Measurements on MnCO3 (calcite structure, R-3c) find a bulk modulus of 107 GPa (powder, 300 K, high-pressure energy-dispersive XRD). r2SCAN+U predicts that MnCO3 [Pnma] has a bulk modulus of 104 GPa.
r²SCAN gives CaRh₂As₂ [No. 139] a n(Rh 4d) per atom summed over filled states of 8.4, an EF-referenced center of mass of the occupied Rh 4d partial DOS of -3.16 eV, a n(As 4s) per atom summed over filled states of 1.6, an EF-referenced center of mass of the occupied As 4s partial DOS of -12.32 eV, a n(As 4p) per atom summed over filled states of 3.7 and an EF-referenced center of mass of the occupied As 4p partial DOS of -4.78 eV.
r²SCAN gives Ba3Br2F4 [I4/mmm] an ab-plane hole mass of 1.6 m0.
r²SCAN gives Sc₂Rh₅GaB₂ [No. 127] an ε2^inter(3 eV) of 14 and an ε2^inter(5 eV) of 12.
r²SCAN predicts that Ti₂Nb₄Zn₃C₃ [No. 15] has a ⟨q_Bader⟩(Ti) of 1.49 e, a ⟨q_Bader⟩(Nb) of 1.28 e, a ⟨q_Bader⟩(Zn) of -0.73 e and a ⟨q_Bader⟩(C) of -1.96 e.
r2SCAN+rVV10 predicts that SrHfTe₃ [No. 12] has a calculated bandgap energy of 0.98 eV.
r²SCAN predicts that CaAu₈Zn₄ [No. 139] has a resistivity–mean free path product along the worst axis of 13.8 ×10⁻¹⁶ Ω m².
r²SCAN gives Sr₅Ru₂N₇ [No. 2] a bulk modulus of 76 GPa.
r²SCAN predicts that Ta₅P₃ [No. 62] has a n(Ta 5d) per atom summed over filled states of 4.2, an EF-referenced center of mass of the occupied Ta 5d partial DOS of -3.38 eV, a n(P 3p) per atom summed over filled states of 3.6 and an EF-referenced center of mass of the occupied P 3p partial DOS of -5.52 eV.
r2SCAN+U predicts that SrCrF₆ [No. 148] has an effective density of states in the valence band at 300 K of 1e+21 cm⁻³, a splitting between the top valence band and the next same-spin band of 0.00 eV and a depth of the opposite-spin valence-band top below the VBM of 1.60 eV.
r²SCAN predicts that La₂Pt₄InSb₃ [No. 115] has a n(In 5s) per atom summed over filled states of 1.2, an EF-referenced center of mass of the occupied In 5s partial DOS of -6.09 eV, a n(In 5p) per atom summed over filled states of 2.1, an EF-referenced center of mass of the occupied In 5p partial DOS of -3.47 eV, a n(Sb 5s) per atom summed over filled states of 1.5 and an EF-referenced center of mass of the occupied Sb 5s partial DOS of -10.36 eV.
r2SCAN+U predicts that Fr₂NiF₄ [No. 139] has a Néel point of 54 K, a MFA critical temperature Tc of 133 K, a paramagnetic Curie–Weiss temperature of -136 K, an energy span of the magnon dispersion of 34 meV and a max. magnon speed of 16 km/s.
r2SCAN+rVV10 gives Cu₂MnSnTe₃S [No. 8] a S NQCC (absolute value) of 16.2 MHz and a highest nuclear quadrupole resonance frequency of sulfur of 8.11 MHz.
r²SCAN predicts that Ca₃MgAu₆Ge₄ [No. 44] has a density of states at the Fermi energy of 0.22 per eV per atom.
Measurements on MoO3 (orthorhombic, Pnma) find a density of 4.71 g/cm³. r²SCAN gives MoO3 [R3c] a shear modulus μ of 25.3 GPa, a tensile modulus of 60.8 GPa, a lateral contraction ratio ν of 0.20, a theoretical density of 4.44 g/cc, a bulk modulus of 28.5 GPa and a universal anisotropy index A^U of 3.6.
r²SCAN predicts that Zr₂GeSb [No. 166] has a Zr–Ge nearest-neighbor distance of 2.72 Å and a Zr–Sb nearest-neighbor distance of 2.95 Å.
r²SCAN gives Cr₆AlSi [No. 200] a closest Cr–Cr contact distance of 2.27 Å, a Cr–Si nearest-neighbor distance of 2.58 Å and a Cr–Al nearest-neighbor distance of 2.60 Å.
r2SCAN+U+rVV10 gives ScCrCl6 [C2] an effective mass of electrons at an angle of 5° to [101] of 3.1 m0, a conduction-band effective mass along b of 9.4 m0 and an effective mass of electrons at an angle of 5° to [10−1] of 30 m0.
r²SCAN gives Ba₄RuRe₂O₁₂ [No. 166] a principal EFG component Vzz at the Ru site of -0.127 ×10²¹ V/m², an EFG asymmetry (Ru) of 0.00, a Ru NQCC (absolute value) of 1.41 MHz, a highest nuclear quadrupole resonance frequency of ruthenium of 0.422 MHz, a principal EFG component Vzz at the Re site of 2.22 ×10²¹ V/m² and an EFG asymmetry (Re) of 0.00.
r2SCAN+rVV10 gives NaInTe [No. 63] a n(In 5s) per atom summed over filled states of 1.2, an In 5s-band center vs. VBM (occupied states) of -6.12 eV, a n(In 5p) per atom summed over filled states of 1.9, a n(Te 5s) per atom summed over filled states of 1.7, a Te 5s-band center vs. VBM (occupied states) of -11.67 eV and a n(Te 5p) per atom summed over filled states of 4.8.
r²SCAN gives ZrTiRh [P4/nmm] an optical absorption per unit volume of a small spherical particle in water between 400 and 700 nm of 13 μm²/μm³ and an optical absorption per unit volume of a small spherical particle in water between 700 and 1350 nm of 4.0 μm²/μm³.
HSE06 predicts that LuAgTe₂ [No. 164] has a calculated bandgap energy of 1.24 eV.
r²SCAN predicts that VRhPt₂ [No. 38] has a Rh–Pt nearest-neighbor distance of 2.69 Å, a V–Pt nearest-neighbor distance of 2.69 Å and a V–Rh nearest-neighbor distance of 2.69 Å.
r²SCAN gives Ca6PdIn3 [P21/m] a n(Pd 4d) per atom summed over filled states of 9.7, an EF-referenced center of mass of the occupied Pd 4d partial DOS of -2.79 eV, a n(In 5s) per atom summed over filled states of 1.5, an EF-referenced center of mass of the occupied In 5s partial DOS of -5.21 eV, a n(In 5p) per atom summed over filled states of 3.1 and an EF-referenced center of mass of the occupied In 5p partial DOS of -1.38 eV.